DFT results

Formula & Symmetry & System & Theory & Remark & Atomic volume [Å^3/atom] & experiment \\
\hline
PdAuSn$_4$ & P4/mmm & - & MS-B86bl & - & 23.8 & - \\
OsRhPtNi & Pmmm & - & PBEsol & - & 13.3 & - \\
MnCo$_3$Ni$_{12}$ & P4/mmm & - & MEAM (force field) & - & 11.1 & - \\
IrCoRhAl$_4$ & Amm2 & +2% equibiaxial strain in (001) & HSE06 & - & 14.4 & - \\
ScInS2 & P63/mmc & -1% biaxial strain in the (10-10) plane & r²SCAN & - & 22.2 & - \\
Ga$_4$AlInN$_6$ & R3 & - & r²SCAN & - & 11.9 & - \\
ScPd$_2$ & Fd-3m & - & PET-OMat-S (machine-learned potential) & - & 17.6 & - \\
Sc$_4$Sb$_2$PSe & P4/mmm & - & r²SCAN & - & 22.6 & - \\
TiSnO$_4$ & I-4m2 & - & PBEsol & - & 12.6 & - \\
Mn$_3$Fe$_6$Ni$_4$Pt$_2$ & P-1 & - & r²SCAN & doubtful & 12.6 & - \\
MgHf$_5$ & P-62m & - & MACE-MPA-0 (machine-learned potential) & - & 22.1 & - \\
Nb5Si3 & I4/mcm & -3.6% biaxial strain in the (110) plane & PBEsol & - & 15.1 & unstrained Nb5Si3 (I4/mcm): volume = 15.91 Å³/atom (diffraction) \\
Hf$_4$TiMo & Amm2 & under 4 GPa & HSE12s & - & 20.0 & - \\
CrCo & R-3m & - & PBEsol & - & 10.6 & - \\
C$_{10}$H$_8$As$_3$O$_6$Ta & C2 & - & r²SCAN+D3(BJ) & - & 13.4 & - \\
KLiWO4 & I-4 & - & PBEsol & - & 18.9 & - \\
RbNCO & R3m & - & r²SCAN & - & 23.0 & - \\
Mn$_{16}$SnGe & C2/m & +1.2% [010] uniaxial strain & PET-OMat-S (machine-learned potential) & - & 11.6 & - \\
Sn4S4SeTe3 & P3m1 & +1% biaxial strain in the (0001) plane & rev-vdW-DF2 & - & 27.0 & - \\
La$_3$Ru$_2$Al$_3$ & C2/m & - & r²SCAN+D3(BJ) & - & 23.4 & - \\
PbReF6 & R-3m & - & HSE06 & - & 14.2 & - \\
LiICl$_2$ & P6$_3$/mmc & under 1 GPa & LDA & - & 24.0 & - \\
Sb$_2$MoO$_6$ & Aea2 & - & PET-OMat-S (machine-learned potential) & - & 15.1 & Sb2MoO6 (P-1): volume = 14.04 Å³/atom (diffraction) \\
Pb$_3$ZrTiRuO$_9$ & Amm2 & +2.4% equibiaxial strain in (100) & MACE-MPA-0 (machine-learned potential) & - & 14.0 & - \\
half-Heusler ErNiSb & F-43m & +2% equibiaxial strain in (110) & r²SCAN & - & 21.1 & unstrained ErNiSb (F-43m): volume = 20.55 Å³/atom (diffraction) \\
Nb$_5$Ir & Cmmm & under 12 GPa & MS-B86bl & - & 16.2 & - \\
Hf4CoNi3Ge4 & I-42m & +2% biaxial strain in the (001) plane & PET-OMat-S (machine-learned potential) & - & 15.9 & - \\
IrRh6In & P4/mmm & - & r²SCAN & - & 14.5 & - \\
C$_{10}$H$_{10}$Cl$_2$HgN$_6$O$_2$ & P-1 & under 1.5 GPa & r²SCAN+rVV10+SOC & - & 9.9 & C10H10Cl2HgN6O2 (P-1) at ambient pressure: volume = 11.54 Å³/atom (298 K, diffraction) \\
Cs$_2$TiCl$_4$IBr & I4mm & - & r²SCAN & - & 33.8 & - \\
ZrW$_4$Se$_{10}$ & P-3m1 & - & r²SCAN+rVV10 & - & 21.4 & - \\
Zr4CoRh5Sn4 & Pm & - & PET-OMat-S (machine-learned potential) & - & 18.6 & - \\